DFT results

Calculations on Nb3S4 (P63/m) with DFT-r2SCAN yield an average volume per atom of 19.4 A^3/atom.
With SevenNet-0 (machine-learned potential), we obtain for RbBeF3 (P212121) an average volume per atom of 17.3 A^3/atom.
With DFT-r2SCAN, we obtain for Ni3Cu2 (R-3m) an average volume per atom of 10.9 A^3/atom.
With DFT-r2SCAN, we obtain for Ti4Pd2SiGe3 (Amm2) an average volume per atom of 15.5 A^3/atom.
Calculations on TiAl8 (I4/mmm) with PET-MAD-S 1.6 (machine-learned potential) yield an average volume per atom of 15.9 A^3/atom.
With PET-OMat-S (machine-learned potential), we obtain for Mg2ZnCdS4 (Cm) an average volume per atom of 23.1 A^3/atom.
Calculations on AgCuZn2 (I-4m2) with r²SCAN+SOC yield an average volume per atom of 14.1 A^3/atom.
Calculations on Fe3Co3Pd (I4mm) with EAM (force field) yield an average volume per atom of 11.8 A^3/atom.
With DFT-r2SCAN, we obtain for NaCu3ZrTe2S2 (Cmm2) an average volume per atom of 23.5 A^3/atom.
With PET-OMat-S (machine-learned potential), we obtain for Mg2Pd5Al (Pbam) an average volume per atom of 15.3 A^3/atom.
Calculations on TaRu3 (P63/mmc) with DFT-r2SCAN yield an average volume per atom of 14.5 A^3/atom.
With DFT-PBEsol, we obtain for Zn4Ga5Al2 (C2/m) an average volume per atom of 16.6 A^3/atom.
With DFT-PBEsol, we obtain for Nb2Ru3 (I4/mmm) an average volume per atom of 15.3 A^3/atom.
With PET-OMat-S (machine-learned potential), we obtain for NbNi2 (P63/mmc) an average volume per atom of 13.0 A^3/atom.
With DFT-r2SCAN, we obtain for Mg2Rh (P-62m) an average volume per atom of 16.8 A^3/atom.
Calculations on Ti2Cr2C3 (C2/m) with DFT-r2SCAN yield an average volume per atom of 10.4 A^3/atom.
Calculations on TiMo2Ge6 (C222) with DFT-HSE06 yield an average volume per atom of 15.1 A^3/atom.
With HISS+SOC, we obtain for IrPd2AgO6 (R3) an average volume per atom of 12.0 A^3/atom.
With DFT-PBEsol, we obtain for ScRuIn (I4mm) an average volume per atom of 17.6 A^3/atom.
With MACE-MPA-0 (machine-learned potential), we obtain for HfTiSiGe (P21/m) an average volume per atom of 16.6 A^3/atom.
Calculations on VCr3Fe10 (Amm2) with DFT-PBEsol yield an average volume per atom of 11.0 A^3/atom.
Calculations on Cs2SnBrClI2 (C2/m) with DFT-r2SCAN yield an average volume per atom of 44.9 A^3/atom.
Calculations on CaY2Au3 (P4/mmm) with PET-OMat-S (machine-learned potential) yield an average volume per atom of 23.9 A^3/atom.
Calculations on Ca2MgPd2 (Immm) with SevenNet-0 (machine-learned potential) yield an average volume per atom of 23.1 A^3/atom.
Calculations on Nb3VN4 (P3m1) with PET-OMAD-S (machine-learned potential) yield an average volume per atom of 12.2 A^3/atom.
With r²SCAN+rVV10, we obtain for Ge2ZrF8 (C2/m) an average volume per atom of 15.1 A^3/atom.
Calculations on copper(III) fluoride (C2/m) with r²SCAN+D4 yield an average volume per atom of 12.0 A^3/atom.
With MACE-MPA-0 (machine-learned potential), we obtain for Sc5Sb4Te (I4/m) an average volume per atom of 25.6 A^3/atom.
With DFT-r2SCAN, we obtain for Cd3Zn3Te2S2Se2 (Cm) an average volume per atom of 26.4 A^3/atom.
Calculations on barium metaniobate (Pbam) with DFT-PBEsol yield an average volume per atom of 13.7 A^3/atom. As measured, BaNb2O6 (P21/c) has a volume of 13.86 Å³/atom (diffraction).
With rVV10, we obtain for Sn2InSbTe5 (Cmc21) an average volume per atom of 34.5 A^3/atom.
Calculations on calcium metaniobate (C2/m) with DFT-r2SCAN (remark: doubtful: the cells may differ in a second way, such as a distortion that only some of them made, so their differences needn't come from the stated change) yield an average volume per atom of 13.8 A^3/atom. Measurements on CaNb2O6 (Pbcn) find a volume of 12.41 Å³/atom (diffraction).